* fluorite-type LaH2 [Fm-3m], under biaxial strain of +3% in the (001) plane: SevenNet-0 (machine-learned potential) cell volume per atom 15.4 A^3/atom [experiment: unstrained LaH2 (Fm-3m): volume 15.00 Å³/atom (diffraction)]
* theta-CuAl2 [I4/mcm], at a pressure of 6 GPa: DFT (PBEsol) a-axis lattice constant 5.899 Å, c lattice constant 4.752 Å, density ρ 4.721 g/cm³, mean NN distance 2.470 Å, minimum distance from Cu to its nearest neighbors 2.376 Å, largest Cu–ligand distance in the first coordination shell 2.518 Å [experiment: CuAl2 (θ, I4/mcm) at ambient pressure: density 4.36 g/cm³; CuAl2 (C16, I4/mcm) at ambient pressure: a = 6.05, c = 4.87 Å (stable form)]